Calculated properties

Formula, Symmetry, Case, Method, Remark, Calculated minimum vertical band gap [eV], experiment
(111)-oriented Cs₂SeBr₆ surface, Fm3̄m, 6.2 Å slab, HSE06@PBE, -, 3.158, -
hafnium zirconium oxide (HfZrO₄), I4₁/a, "(110) face, 7.1 Å slab", DFT (PBEsol), -, 3.559, -
GeSb₂S₂Te₂, R3m, "atomically thin sheet, 1-layer slab", rev-vdW-DF2, -, 1.053, -
CsI, -, "(001) film, about 8 Å thick", r2SCAN meta-GGA, -, 4.652, -
wurtzite CuCl, P63mc, "(11-20) surface, 3.7 Å film", HSE06 hybrid DFT, -, 3.324, bulk CuCl (F-43m): band gap = 3.4 eV (4 K)
(110)-oriented chalcopyrite CuGaSe₂ surface, I4̄2d, 17.7 Å slab, DFT (PBE), -, 0.758, "bulk CuGaSe2 (chalcopyrite, I-42d): band gap = 1.65 eV (direct)"
rock-salt SrS, Fm-3m, "(110) surface, 12.7 Å film", revPBE+D3(BJ), -, 2.256, "bulk SrS (NaCl structure, Fm-3m): smallest direct gap = 4.83 eV (2 K, at X)"
tetragonal ZrOS, P4/nmm, "(100) surface, 7.2 Å film", rSCAN, -, 2.176, -
4H-SnS₂, -, "atomically thin sheet, 1-layer slab", PBE+D3, -, 1.868, "bulk SnS2 (CdI2 type (C6), P-3m1): smallest direct gap = 2.88 eV (direct transition, optical absorption)"
hafnium titanium cobalt antimonide (HfTiCo₂Sb₂), R3m, "(112̄0) face, 4.2 Å slab", HSE06 hybrid DFT, "doubtful: the step to a band edge, which was taken from another method's bands, may not hold here", 0.840, -
alpha-GeSe, Pnma, "atomically thin sheet, thickness of 4 layers", HSE06@PBE, -, 1.384, "GeSe (Pnma): smallest direct gap = 1.52 eV (nanostructure, 4 layers, diffuse reflectance)"
zinc-blende GaP, F-43m, "(110) surface, 9.6 Å film", PBE+D3(BJ), -, 1.722, bulk GaP (F-43m): smallest direct gap = 2.9 eV (0 K)
MgCdTe2, P3m1, "(11-20) surface, 9.3 Å film", DFT-LDA, -, 2.009, -
In2Ga3As5, C2, "(100) surface, 18.5 Å film", DFT (PBEsol), -, 0.860, "Ga0.6In0.4As (alloy, F-43m): band gap = 0.9 eV (polycrystal, direct, n-type, extrapolated to 0 K, optical absorption)"
hexagonal WO₃, P6/mmm, -, r2SCAN meta-GGA, -, 1.746, "WO3 (P21/c): smallest direct gap = 3.5 eV (direct optical gap, photoelectrochemical)"
AlSb, F-43m, -, HSE06@PBE, -, 1.934, smallest direct gap = 2.3 eV
SnGeBi4Te8, C2/m, "sheet, 2 layers", r2SCAN meta-GGA, -, 0.884, -
ScAlO3, R3c, -, DFT (PBE), -, 4.947, -
InGaSSe, R3m, "atomically thin sheet, 1-layer slab", PBE+D3, -, 1.986, -
(010)-oriented AlGa₂B₃N₆ surface, Cm, 12.9 Å slab, DFT (PBEsol), "doubtful: the cells may differ in a second way, such as a distortion that only some of them made, so their differences needn't come from the stated change", 1.841, -
(101̄0)-oriented 2H-SiC surface, P6₃mc, "H-passivated thin film, t = 10.7 Å", r2SCAN+rVV10, -, 3.423, "bulk SiC (cubic, F-43m): smallest direct gap = 6.0 eV (300 K)"
(101̄0)-oriented wurtzite HgTe surface, -, 4.0 Å slab, revPBE, -, 1.006, "bulk HgTe (zincblende, F-43m): band gap = 0.0 eV (298 K, zero-gap, direct)"
(010)-oriented Al₅P₂As₂Sb surface, Imm2, 6.0 Å slab, LAK, doubtful: the gap is so narrow that the bands may be crossed or inverted, 0.609, -
(112̄0)-oriented Cd₄S₃Te surface, R3̄m, 3.9 Å slab, r2SCAN meta-GGA, -, 1.429, -
cadmium mercury telluride (CdHgTe₂), Pmc2₁, "(110) face, 4.0 Å slab", DFT (PBEsol), -, 1.319, -
GeBi2SeTe3, R3m, "sheet, 1 layer", HSE06 hybrid DFT, "doubtful: the step to a band edge, which was taken from another method's bands, may not hold here", 0.779, -
hafnium titanium oxide (HfTiO₄), P4̄2₁m, "(100) face, 9.5 Å slab", HSE06 hybrid DFT, -, 4.618, -
In2NAs, R3m, "(11-20) surface, 5.8 Å film", DFT (PBEsol), -, 0.636, -
1T-PtS₂, -, "atomically thin sheet, thickness of 4 layers", DFT-LDA, -, 0.893, -
AsSbSTe2, R3m, -, PBE0@PBE, -, 0.847, -
bismuth indium selenide (BiInSe₃), R3m, "atomically thin sheet, 1-layer slab", RPBE+D3(BJ), -, 1.588, -
GaAl2PAs2, P3m1, "(11-20) surface, 5.9 Å film", r2SCAN meta-GGA, -, 0.700, -